orthorhombic Sr$_4$Bi$_2$S (Cmce)
functional: r2SCAN+rVV10 shifted to the HSE06 gap
computed offset of the absorption onset above the band gap: 0.17 eV
photon energy at which the direct absorption coefficient reaches 10 μm⁻¹: 1.83 eV
589 nm absorption coefficient due to k-conserving transitions: 24 per μm
ideal solar conversion efficiency of a 0.5 micron thick PV cell without phonon-assisted absorption: 27.4 %

C22H12Br2N2O2 (Pc)
functional: r2SCAN+rVV10
mean C Bader volume: 10.2 Å^3
mean H Bader volume: 6.6 Å^3
mean O Bader volume: 15.7 Å^3
mean N Bader volume: 12.0 Å^3
mean Br Bader volume: 34.4 Å^3

orthorhombic VC$_{10}$N$_2$H$_8$F$_3$ (I222)
functional: r2SCAN+rVV10
NN H–C separation: 1.08 Å
NN N–C separation: 1.34 Å
NN C–C separation: 1.38 Å
NN V–F separation: 1.86 Å

WSe2 (P63mc)
functional: hybrid DFT (HSE06)
computed smallest valence-to-conduction band separation at the same k-point: 1.98 eV
computed band gap including spin-orbit coupling: 1.46 eV
computed direct band gap with SOC: 1.65 eV
lab value: WSe2 (2H): band gap 1.2 eV (indirect, bulk, approximate); WSe2 (P63/mmc): smallest direct gap 1.62 eV (300 K, piezoreflectance)

Tl2CeBiS4 (P2/m)
functional: r2SCAN+rVV10
Ce-site μ$_{spin}$ magnitude (incl. SOC): 0.94 μ_B

ZrMnAl (Amm2)
functional: DFT (r2SCAN)
K$_0$: 98 GPa

Nb2NiTe6 (C2/m)
functional: r2SCAN+rVV10
ε$_2$^inter(0.5 eV): 7.7
ε$_2$^inter(0.75 eV): 9.1
ε$_2$^inter(1 eV): 17
ε$_2$^inter(1.25 eV): 18
ε$_2$^inter(1.5 eV): 13
ε$_2$^inter(2 eV): 13

triclinic Gd$_2$SiO$_4$(CO$_3$) (P$\bar{1}$)
functional: DFT (r2SCAN)
K$_0$: 123 GPa

trigonal AcSiBO$_5$ (P3$_1$21)
functional: r2SCAN shifted to the HSE06 gap
ordinary index n$_o$ at 589 nm (E ⊥ c): 1.75
real part of the refractive index for E ∥ c at 589 nm: 1.76

tetragonal La$_2$Zn$_2$In (P4/mbm)
functional: DFT (r2SCAN)
magnitude of C$_Q$(Zn): 6.04 MHz
highest ν$_{NQR}$(Zn): 1.74 MHz
In-site V$_{zz}$: -3.39 ×10²¹ V/m²
indium electric field gradient (EFG) asymmetry parameter: 0.00
magnitude of C$_Q$(In): 63.2 MHz
highest ν$_{NQR}$(In): 10.5 MHz

SrHfNi10 (Pmmm)
functional: DFT (r2SCAN)
volume per atom: 13 Å3/atom

tetragonal Y$_5$Ni$_2$Al (I4/mcm)
functional: DFT (r2SCAN)
magnitude of C$_Q$(Al): 3.44 MHz
highest ν$_{NQR}$(Al): 1.03 MHz

monoclinic Ba$_2$PmAg$_5$S$_6$ (C2/m)
functional: DFT (r2SCAN)
ΔH$_f$: -1.2 eV/atom

monoclinic Tl$_3$Hg$_2$PaSe$_6$ (C2/m)
functional: r2SCAN+rVV10
number of 6s electrons per thallium atom in filled states: 1.9
occupied Tl 6s band center relative to the valence band maximum: -4.44 eV
number of 6p electrons per thallium atom in filled states: 1.0
number of 5d electrons per mercury atom in filled states: 9.9
occupied Hg 5d band center relative to the valence band maximum: -6.67 eV
number of 6d electrons per protactinium atom in filled states: 2.8

tetragonal BaAu$_2$Al$_2$ (I4/mmm)
functional: DFT (r2SCAN)
magnitude of C$_Q$(Al): 2.53 MHz
highest ν$_{NQR}$(Al): 0.758 MHz

hexagonal BaCuAs (P6$_3$/mmc)
functional: r2SCAN+rVV10
CIELAB lightness L*: 72
CIE a*: -1
b* (CIELAB color): 7
chroma (C*$_{ab}$): 7

orthorhombic Zn$_2$GaTaN$_4$ (Pmn2$_1$)
functional: r2SCAN shifted to the HSE06 gap
photon energy at which the direct absorption coefficient reaches 1 μm⁻¹: 4.25 eV
computed offset of the absorption onset above the band gap: 0.39 eV
photon energy at which the direct absorption coefficient reaches 10 μm⁻¹: 4.88 eV
589 nm absorption coefficient due to k-conserving transitions: 0.00 per μm
ideal solar conversion efficiency of a 0.5 micron thick PV cell without phonon-assisted absorption: 0.0 %

ScZn4Ga2 (Cmmm)
functional: DFT (r2SCAN)
number of 4p electrons per gallium atom in filled states: 3.1
band center ε_4p − E$_F$ of occupied Ga states: -3.58 eV

monoclinic CdMnI$_4$ (C2/m)
functional: r2SCAN+U+rVV10
Mn-site μ$_{spin}$ magnitude (incl. SOC): 4.63 μ_B

monoclinic HoUSe$_4$ (C2/m)
functional: r2SCAN+rVV10
μ$_{net}$ without 4f moments: 0.00 μB per formula unit

tetragonal CoGeON (P4/mmm)
functional: DFT (r2SCAN)
net magnetization: 0.0 μB per atom

Yb3Si5 (P-62m)
functional: DFT (r2SCAN)
ρλ figure of merit along the worst transport axis: 21.7 ×10⁻¹⁶ Ω m²

trigonal Y$_3$Pt$_9$GaB$_2$ (P$\bar{3}$m1)
functional: DFT (r2SCAN)
number of 4p electrons per gallium atom in filled states: 2.4
band center ε_4p − E$_F$ of occupied Ga states: -4.21 eV
number of 2p electrons per boron atom in filled states: 2.7
band center ε_2p − E$_F$ of occupied B states: -5.63 eV

monoclinic CsSb$_2$F$_{11}$ (P2$_1$/c)
functional: r2SCAN shifted to the HSE06 gap
photon energy at which the direct absorption coefficient reaches 1 μm⁻¹: 7.54 eV
computed offset of the absorption onset above the band gap: 0.34 eV
photon energy at which the direct absorption coefficient reaches 10 μm⁻¹: 7.84 eV
589 nm absorption coefficient due to k-conserving transitions: 0.00 per μm
ideal solar conversion efficiency of a 0.5 micron thick PV cell without phonon-assisted absorption: 0.0 %